RbVF$_4$ (Cmcm) / r2SCAN+U / ρ 3.58 g/cm^3 / energy above the convex hull of competing phases 7 meV per atom
LiMnAsO$_4$ (lithium manganese arsenate) (Cmcm) / r2SCAN+U / ρ 4.22 g/cm^3 / energy above the convex hull of competing phases -7 meV per atom
Mo$_6$Mn$_6$P$_7$ (P$\bar{6}$) / DFT-r2SCAN / net magnetization 0.06 Bohr magnetons per atom
Ga4AsP3 (I-42m) / DFT-HSE06 / calculated VBM–CBM gap 2.07 eV [experiment: GaP0.75As0.25 (alloy, F-43m): band gap 2.12 eV (300 K, indirect, single-crystal epitaxial film, optical measurement)]
Ti$_2$Pt$_2$BeSi (P4mm), spin polarisation off / r2SCAN+rVV10 / formation energy -0.67 eV/atom
AlSbO$_3$ (R$\bar{3}$) / DFT-r2SCAN / electronic dielectric constant 3.66
NpRhGe (Pnma) / DFT-PBE / highest magnetic moment on any atom 3.21 μB / magnetisation μ$_{0M}$ 0.00 T / absolute spin polarisation at the Fermi level 0.0 % / ferromagnetic stabilization energy relative to the lowest competing magnetic order -27 meV per magnetic atom
BaYAgTe$_3$ (Cmcm) / r2SCAN+rVV10 / G 20.7 GPa / modulus of elasticity in tension 53.1 GPa
ZrMnSiH (P4/nmm) / DFT-PBE / ρ 5.97 g/cm^3 / energy above the convex hull of competing phases -9 meV per atom / cohesive energy per atom 4.84 eV/atom / density of states at the Fermi level 0.34 per eV per atom
W$_2$KrTe$_4$ (P$\bar{3}$m1) / DFT-r2SCAN / ρ 7.68 g/cm^3 / energy above the convex hull of competing phases 45 meV per atom / cohesive energy per atom 3.64 eV/atom
Ba$_2$RuO$_5$ (P4/mmm) / DFT-r2SCAN / calculated VBM–CBM gap 0.00 eV
HfZnGa$_3$ (P4/mmm) / DFT-PBE / formation energy -0.28 eV/atom
NiPdAs (Imm2), no spin / DFT-r2SCAN / mean atomic volume 14.2 Å^3/atom
Rb$_2$MoSe$_4$ (Pnma) / HSEsol / formation energy -0.87 eV/atom
KNiRuO$_4$ (P2$_1$/m) / r2SCAN+U / ρ 4.47 g/cm^3 / energy above the convex hull of competing phases 19 meV per atom / density of states at the Fermi level 0.06 per eV per atom
chalcopyrite zinc germanium arsenide / DFT-PBE / mean atomic volume 23.5 Å^3/atom [experiment: volume 22.40 Å³/atom (diffraction)]
Zr2Cu3Al3 (Im-3m) / DFT-r2SCAN / mean atomic volume 16.0 Å^3/atom
RbAgScF$_6$ (I$\bar{4}$m2) / a test of r2SCAN+rVV10's magnetic order (no splitting calculated) / average altermagnetic spin splitting (HSE06) 0.000 eV
Ti2PTe2 (R-3m) / r2SCAN+rVV10 / mean atomic volume 22.1 Å^3/atom
CuAl$_2$PN$_4$ (I$\bar{4}$) / r2SCANh / mean atomic volume 9.9 Å^3/atom
Ca2IrSi2 (C2/m) / DFT-r2SCAN / net magnetization 0.00 Bohr magnetons per atom
wurtzite-derived Mg$_2$PN$_3$ / DFT-PBE / formation energy -0.91 eV/atom
lithium tungsten oxide(IV) / DFT-PBEsol / ρ 6.19 g/cm^3
LaPdSbO$_6$ (P312) / r2SCAN+rVV10 / net magnetization 0.00 Bohr magnetons per atom
CsRbSn2O3 (R-3m) / DFT-HSE06 / calculated minimum direct band gap 1.69 eV
LiCoPdF6 (P-31c) / DFT-r2SCAN / mean atomic volume 11.0 Å^3/atom
Ti$_2$Nb$_2$S$_5$ (R3m) / r2SCAN+D4 / mean atomic volume 16.5 Å^3/atom
BiGaO$_3$ (R3c) / DFT-r2SCAN / mean atomic volume 12.1 Å^3/atom
Ag$_3$Au$_2$In$_5$Se$_{10}$ (P1) / r2SCAN+rVV10 / B$_0$ 38 GPa
Lu$_6$NiIn$_2$ (Immm) / DFT-r2SCAN / formation energy -0.37 eV/atom
Li$_4$Pt$_5$O$_{12}$ (C2/c) / DD-r2SCANH with spin-orbit coupling / calculated VBM–CBM gap 3.21 eV
Co5Pd (P4/mmm) / DFT-r2SCAN / net magnetization 1.67 Bohr magnetons per atom